First-principles data

- AlIn2P2As in I-4m2: GGA-PBEsol mean atomic volume 24.4 Å³/atom
- CdAt2 in R-3m, at a pressure of 2 GPa: r2SCAN+D3(BJ) lowest zone-centre optic mode frequency (negative when imaginary) 44.37 cm-1
- Mo2Nb in Cmcm, at a pressure of 4 GPa: GGA-PBEsol mean atomic volume 15.7 Å³/atom
- AlRhRu4 in P-6m2: GGA-PBEsol (remark: without LO-TO splitting) ω_max(Γ) 354 cm-1
- InLu3S in Pm-3m: PET-MAD-S 1.6 (machine-learned potential) lowest zone-centre optic mode frequency (negative when imaginary) 65.61 cm-1
- Cr2O in P-3m1: GGA-PBEsol (remark: not the ground state; doubtful; without LO-TO splitting) ω_max(Γ) 398 cm-1
- InHg2CuSe4 in I-4, under biaxial strain of +0.5% in the (001) plane: GGA-PBEsol mean atomic volume 26.4 Å³/atom
- CaFe2O4-type Y2SrO4: HSE12s mean atomic volume 14.4 Å³/atom [measured: volume = 14.58 Å³/atom (diffraction)]
- TeAsCl in P63mc, +2.4% uniaxial strain along [1-100], other dimensions held: HSE06+D3 calculated band-gap energy 1.70 eV
- Al2Se2Te in I4_1md, at a pressure of 4 GPa: r²SCAN a-axis length 7.069 angstrom, lattice constant c 10.27 angstrom, theoretical density 4.394 g/cm³, average nearest-neighbor distance 2.408 angstrom, shortest center-to-vertex distance in the Te coordination polyhedron 2.551 angstrom, longest Te bond length in the first coordination shell 2.551 angstrom
- PbSnGe2CSi3 in Pm: HSE enthalpy of formation 0.43 eV atom⁻¹
- SnSi5 in Imm2: PET-OMAD-S (machine-learned potential) lowest zone-centre optic mode frequency (negative when imaginary) 81.82 cm-1
- TiSiC2 in P-4m2, [100] axis strained by +2.4%, remaining dimensions unchanged: GGA-PBEsol strain energy E_s 7.033 meV/atom, uniaxial stress (+ tensile, − compressive) 7.982 GPa
- AgRuMo in I4mm: LAK mean atomic volume 17.0 Å³/atom
- AlBN2 in Pmc2_1, under biaxial strain of -0.5% in the (001) plane: GGA-PBEsol strain energy E_s 0.758 meV/atom, mean in-plane stress (negative in compression) -2.924 GPa
- K2CN2 in C2/m: MACE-MPA-0 (machine-learned potential) enthalpy of formation -0.56 eV atom⁻¹